Dy4Si3S12 (P21/c): calculated and measured properties

Volume. Calculations give 22.93 Å³/atom with DFT-r2SCAN. Experiment gives 22.53 Å³/atom (293 K, diffraction).